Calculated properties

1. LaAuZnAl₂ (I4̄m2, no. 119): DFT-PBEsol volume 20.1 Å³/atom
2. Ga3AlN2P2 (Cm), +0.75% uniaxial strain along [010]: DFT (r2SCAN) volume 15.3 Å³/atom
3. β-silver cadmium iodide (I4̄2m, no. 121), (100) plane strained biaxially by +2.4%: DFT (r2SCAN) volume 39.1 Å³/atom
4. calcium molybdate (P4/nbm, no. 125): vdW-DF3-opt2 volume 12.7 Å³/atom; vs experimental value: CaMoO4 (I41/a): volume 12.99 Å³/atom (298 K, diffraction)
5. TiMoN (P4/nmm, no. 129): PET-MAD-S 1.6 (machine-learned potential) volume 11.7 Å³/atom
6. CuGa3As2Te2 (P-4m2): DFT (r2SCAN) volume 25.0 Å³/atom
7. SrNbNO2 (Ima2): mBEEF volume 13.7 Å³/atom
8. half-Heusler HfIrAs: HSE12s volume 18.4 Å³/atom
9. SrPbMgO₂ICl (Cm, no. 8): MACE-MPA-0 (machine-learned potential) volume 24.7 Å³/atom
10. ScInO₂ (P6₃/mmc, no. 194): HSE03 volume 14.0 Å³/atom
11. Pt₃In₂Cu (P3̄m1, no. 164): OFR2 volume 16.5 Å³/atom
12. SrGe₂Br₅Cl (Cm, no. 8): SCAN+rVV10 volume 31.1 Å³/atom
13. BaSr₂ZnSi₂O₈ (P3̄m1, no. 164): TM volume 13.2 Å³/atom
14. NbW₃ (P4/mmm, no. 123): hybrid DFT (HSE06) volume 16.2 Å³/atom
15. MgCdSn₂As₄ (I4̄, no. 82): DFT-PBEsol volume 27.7 Å³/atom
16. yttrium niobate (C2/m, no. 12): DFT-PBEsol volume 15.1 Å³/atom; vs experimental value: YNbO4 (C2/c): volume 12.36 Å³/atom (diffraction)
17. 2H-SnS2 (P-3m1), -0.8% uniaxial strain along [11-20]: rev-vdW-DF2 volume 22.9 Å³/atom
18. AgBSe₂ (I4̄2d, no. 122): DFT-PBEsol volume 18.6 Å³/atom
19. Lu₄Ti₂MgZnN₂ (I4/mmm, no. 139): hybrid DFT (HSE06) volume 18.3 Å³/atom
20. In₄GaPAs₄ (Imm2, no. 44), -0.8% uniaxial deformation along [010]: BEEF-vdW volume 28.1 Å³/atom
21. strontium triarsenide (C2/m, no. 12): DFT-PBEsol volume 24.9 Å³/atom
22. cadmium metaborate (Cccm, no. 66), +0.8% uniaxial deformation along [100]: r²SCAN+D3(BJ)-ATM volume 9.4 Å³/atom
23. CuHg₂BS₄ (I4̄, no. 82), +1.5% uniaxial deformation along [100]: DFT-PBEsol volume 18.8 Å³/atom
24. In₃GaBi₄ (I4̄2m, no. 121): r²SCAN+D3(BJ)-ATM volume 36.3 Å³/atom
25. Cu₃NbS₃Se (R3m, no. 160): DFT (r2SCAN) volume 21.1 Å³/atom
26. Cs₂KZrOCl₅ (I4mm, no. 107): DFT (r2SCAN) volume 31.0 Å³/atom
27. In₃GaTeSeS₂ (Pm, no. 6): DFT-PBEsol (remark: doubtful: it relaxed to a cell whose proportions differ from the given one's by over 8%) volume 24.9 Å³/atom
28. VMo₃N₄ (P6̄m2, no. 187): DFT-PBEsol volume 9.4 Å³/atom
29. IrPt₄ (I4/m, no. 87), +1% uniaxial deformation along [110]: DFT (r2SCAN) volume 15.1 Å³/atom
30. FeRh3Al2 (P4/mmm), -1.5% uniaxial strain along [100]: optPBE-vdW volume 13.5 Å³/atom
31. CaTaNbO₆ (Cm, no. 8): r²SCAN+rVV10 volume 13.6 Å³/atom
32. Zr₃AuGa₅ (P6̄2m, no. 189): DFT-PBEsol volume 17.5 Å³/atom